Simulation summary

RbCsCaH4 (#107) / DFT-r2SCAN / average volume per atom 22.4 Å^3/atom
Cu3AsSe3S (#160), pressure: 1 GPa / DFT-r2SCAN / average volume per atom 20.3 Å^3/atom
SrYAgSeTe2 (#63) / DFT-PBEsol / average volume per atom 27.6 Å^3/atom
γ-Mg2SiO4 / r2SCAN+D3(BJ) / average volume per atom 9.3 Å^3/atom; vs expt.: volume = 9.36 Å³/atom (diffraction)